DFT results

[DFT (PBE)] GeTi2O6(001) (space group C2), film thickness 5.9 Å: ionization energy = 6.90 eV
[DFT (r2SCAN)] O3-NaCoO2 (space group R-3m), (11-20) surface, 8.7 Å film: ionization energy = 3.51 eV
[DFT (PBE)] Mg2SrN2(11-20) (space group P-3m1), film thickness 5.5 Å: ionization energy = 3.29 eV
[DFT (r2SCAN)] AgCoO2 (silver cobalt oxide) (space group R-3m), (11-20) slab, film thickness 8.5 Å: ionization energy = 4.78 eV
[HSE06@PBE] zinc-blende CdSe (space group F-43m), (110) surface, 10.9 Å film: ionization energy = 6.22 eV; vs expt.: CdSe (phase not stated): ionisation energy = 6.62 eV (single crystal, (110) face, 1x1 surface)
[DFT-LDA] Al2CS(11-20) (space group P3m1), film thickness 5.2 Å: ionization energy = 4.78 eV
[DFT-LDA] cubic gallium phosphide(110), film thickness 7.8 Å: ionization energy = 5.55 eV; vs expt.: ionisation energy = 6.01 eV ((110) face)
[PBE+D3(BJ)] In2SbI (space group P63mc), sheet, 2 layers (remark: doubtful): ionization energy = 4.38 eV